Computed values

TaVSe5 (I4mm), under an applied pressure of 8 GPa
functional: DFT-PBEsol
density: 6.751 g cm⁻³
mean nearest-neighbor separation: 2.332 angstrom
shortest V nearest-neighbour distance: 2.281 angstrom
maximum first-shell bond length around vanadium: 2.339 angstrom
volumetric change: -39.14 %

LaRhGe3 (I4mm)
functional: DFT-PBEsol
density: 7.875 g cm⁻³
mean nearest-neighbor separation: 2.569 angstrom
lattice constant a: 4.396 angstrom
lattice constant c: 10.03 angstrom
avg. NN distance at the Rh site (5 neighbors): 2.423 angstrom
experimental value: a = 4.419, c = 10.049 Å (body-centred tetragonal, non-centrosymmetric, 300 K, powder XRD)